ZrTi2VC4 in C2/m, -2.4% biaxial strain in the (001) plane
functional: PET-MAD-S 1.6 (machine-learned potential)
elastic strain energy: 21.07 meV atom⁻¹
mean in-plane stress σ∥ (positive = tensile): -13.82 GPa

In₄Rh₂Mn in P4/mmm, No. 123
functional: MACE-MPA-0 (machine-learned potential)
enthalpy of formation: -0.24 eV per atom

C₂H₄N₂O₂ in P2₁/c, No. 14, under 3 GPa
functional: HSE06+D3
calculated electronic band gap: 4.79 eV

Cs2MgCdAg2S4 in C222
functional: HSE06
average volume per atom: 28.9 Å3/atom

CdMgS₂ in P3m1, No. 156, at the lattice parameters of MgZnS₂
functional: GW (G0W0@HSE06)
calculated minimum direct energy gap: 4.094 eV

VHf₂Si₂ in P4/mbm, No. 127
functional: PET-OMat-S (machine-learned potential)
enthalpy of formation: -0.73 eV per atom

HfWO5 in C2/m, +1% uniaxial strain along [001], other dimensions held
functional: PBEsol
remark: doubtful
effective mass of electrons: 1.33 m₀

BaAg2ZnSb in Imm2
functional: HSE06
average volume per atom: 25.5 Å3/atom

SiGe in P4̄m2, No. 115
functional: SCAN
median photon energy hν for optical transitions: 3.973 eV

NiNb₂Ta₈ in C2/m, No. 12
functional: PET-OMat-S (machine-learned potential)
average volume per atom: 17.6 Å3/atom

Sn₃SiS₄Se₄ in P2/m, No. 10, under biaxial strain of +0.75% in the (100) plane
functional: mBJ
remark: doubtful
direction-averaged hole mass mh (harmonic mean): 0.607 m₀

Rh₃Zr₂Y₂ in R3̄m, No. 166, under biaxial strain of +1% in the (0001) plane
functional: r²SCAN+rVV10
near-Fermi-level density of states (DOS, window half-width ≈ 0.2 eV): 0.522 states/eV per atom

C₆Al₂Cl₁₀N₂Se₄ in P1̄, No. 2
functional: PET-MAD-S 1.6+D3(BJ) (machine-learned potential)
incompressibility: 12 GPa

Ni₃Fe₄ in I4/mmm, No. 139, -2.4% strain applied along the [001] axis
functional: PBEsol
remark: doubtful: the average over energy may be far from the value at the Fermi level itself, and can even change the other way
near-Fermi-level density of states (DOS, window half-width ≈ 0.2 eV): 0.949 states/eV per atom
spin polarization P close to the Fermi level: -15.45 %

GaIn₄N₅ in I4/m, No. 87
functional: MACE-MPA-0 (machine-learned potential)
elastic constant C44: 115.8 GPa
ν_VRH: 0.268
polycrystalline longitudinal sound velocity: 6.126 km/s
transverse acoustic velocity vT in polycrystalline form: 3.449 km/s
θD from elastic constants: 494.3 K

Tl₂NaKCl₈ in I4̄, No. 82, -3% strain applied along the [100] axis
functional: PBEsol+D3(BJ)
effective mass of electrons: 0.53 m₀

SnAgPd₂ in P4/mmm, No. 123, at the lattice parameters of Pd₂CuSn
functional: HSEsol
elastic constant C13: 214.7 GPa
elastic constant C33: 288.0 GPa
elastic constant C44: 93.52 GPa
ν_VRH: 0.372
polycrystalline longitudinal sound velocity: 5.158 km/s
transverse acoustic velocity vT in polycrystalline form: 2.329 km/s

Zr₂BAs in Cmcm, No. 63
functional: AM05
calculated electronic band gap: 0.00 eV

Au₄NiPt₅ in P4/mmm, No. 123
functional: PET-OMat-S (machine-learned potential)
remark: without LO-TO splitting
highest-frequency Γ mode without LO–TO splitting: 232 cm-1

TiAg2Al5 in I4/mmm
functional: PBEsol
lowest zone-center optical phonon frequency (negative if imaginary): 86.70 cm-1

C₆H₁₈Cr₂N₁₂ in R3̄, No. 148, [11̄00] axis strained by +1.6%, remaining dimensions unchanged
functional: rVV10
maximum spin magnetic moment on a single atom: 2.666 μB
elastic strain energy: 0.221 meV atom⁻¹
tension-positive uniaxial stress: 0.441 GPa

GaCoMo₄S₈ in F4̄3m, No. 216
functional: HSE06
calculated electronic band gap: 0.00 eV

C₉H₅N in P1̄, No. 2
functional: PBEsol+D3
calculated minimum direct energy gap: 2.494 eV

C3H3BrN2O3 in P21/m
functional: rVV10
remark: doubtful
direction-averaged hole mass mh (harmonic mean): 2.892 m₀

BiAlSe in Pnma, No. 62
functional: HSE06
threshold energy for strong absorption (10 per micrometer): 2.430 eV
power reflection coefficient at 589 nm: 33.02 %
193 nm refractive index: 1.410
imaginary refractive index (193 nm): 2.108

Ca2Cr2O5 in P4/mmm
functional: PBEsol
remark: not the ground state
lowest zone-center optical phonon frequency (negative if imaginary): -91.31 cm-1

Na₂SeS in P6₃mc, No. 186, under biaxial strain of -0.8% in the (101̄0) plane
functional: r2SCAN
effective mass of electrons: 0.43 m₀

Zn₃AuY₂ in P4mm, No. 99
functional: HSE06
average volume per atom: 20.5 Å3/atom

PdSrSb in P6₃/mmc, No. 194
functional: PBEsol
incompressibility: 60 GPa

AgPt₄Eu in F4̄3m, No. 216
functional: PBEsol+U
remark: not the ground state
magnetic moment per atom: 1.16 μB/atom

CrAl12 in Im-3
functional: PBEsol
incompressibility: 94 GPa

Chevrel-phase Mo₃Te₄, -1% strain applied along the [0001] axis
functional: r²SCAN+D3(BJ)-ATM
average volume per atom: 25.6 Å3/atom
expt.: unstrained Mo3Te4 (R-3): volume 24.94 Å³/atom (293 K, diffraction)